Simulation summary

[MACE-MPA-0 (machine-learned potential)] NbScPb2O6 in P4/mmm, #123: lowest optical phonon frequency at Γ (imaginary shown as negative) = -208.9 cm^-1
[r2SCAN] ordered Ba0.5Sr0.5HfO3 in R3, #146, +0.75% shear deformation between [0001] and [11-20]: theoretical minimum direct energy gap = 5.161 eV
[PBEsol] CuIr7 in Fm-3m, #225 (remark: without LO-TO splitting): highest-frequency Γ mode without LO–TO splitting = 215 cm^-1
[PET-OMAD-S (machine-learned potential)] BiIr2Zr2Sb in P-4m2, #115: B_0 = 140 GPa
[LDA] CoGaGe in F-43m: c44 = 52.73 GPa, Poisson's ratio (Voigt–Reuss–Hill average) = 0.359, polycrystalline longitudinal sound velocity = 5.201 km/s, transverse acoustic velocity v_T in polycrystalline form = 2.441 km/s, Debye temperature Θ_D from the average sound velocity = 339.2 K
[rVV10] SnSe2 in R-3m, #166: lowest optical phonon frequency at Γ (imaginary shown as negative) = 93.98 cm^-1
[HSE12] CuGeP2 in I-42d, #122, +2% biaxial strain parallel to (001): lowest optical phonon frequency at Γ (imaginary shown as negative) = 100.8 cm^-1
[r2SCAN] CuAuCs4As2 in C2/m, #12: m_e* = 0.42 mₑ
[rVV10] GaAuTe2 in P3m1, #156: lowest optical phonon frequency at Γ (imaginary shown as negative) = -28.51 cm^-1
[PBEsol] TiTaNb in I4mm (remark: without LO-TO splitting): highest-frequency Γ mode without LO–TO splitting = 202 cm^-1
[rVV10] Sb4Se3 in R-3m, #166: formation energy = -0.18 eV atom⁻¹
[PBEsol] InGa3PBi3 in Amm2, #38: average volume per atom = 30.0 A^3/atom
[r2SCAN] Ag2NiIr2 in R-3m, #166: magnetization M = 0.12 μ_B/atom
[r2SCAN] CsNaS2 in Imm2: m_e* = 0.67 mₑ
[r2SCAN] HgYCsF6 in P312, #149, ε_[0001] = -1%, uniaxial: static relative permittivity = 6.9
[LDA] CuZr3Mg2 in P4/mmm, #123 (remark: doubtful: it includes the strain energy of another functional's geometry): formation energy = 0.03 eV atom⁻¹
[rev-vdW-DF2] BN in Fmm2, #42, P = 1.5 GPa (remark: without LO-TO splitting): highest-frequency Γ mode without LO–TO splitting = 1349 cm^-1 [experiment: BN (hexagonal, AA' stacking, P63/mmc) at ambient pressure: highest zone-centre phonon = 1366 cm⁻¹ (Raman spectroscopy)]
[HSE06] AuAgI2 in P6_3/mmc, #194: theoretical E_g = 2.17 eV
[r2SCAN] In3Tl2Cl2Br3 in Cm, #8: largest normal-mode wavenumber at the simulation cell's Brillouin-zone center = 121.1 cm^-1
[r2SCAN] GaBeB in F-43m, #216: average volume per atom = 10.3 A^3/atom
[PBEsol] CsGeO6I in P312, #149: theoretical minimum direct energy gap = 2.740 eV
[PET-OMat-S (machine-learned potential)] W6PtGa in Pm-3: average volume per atom = 15.9 A^3/atom
[MS0] PtCuAl4 in R-3m: theoretical E_g = 0.00 eV
[PET-OMat-S (machine-learned potential)] SnY2C in R-3m, #166: polycrystalline shear modulus in the Voigt-Reuss-Hill approximation = 45.08 GPa, polycrystalline Young's modulus (Hill) = 112.2 GPa, c11 = 145.0 GPa, c12 = 39.03 GPa, c13 = 38.19 GPa, c33 = 137.4 GPa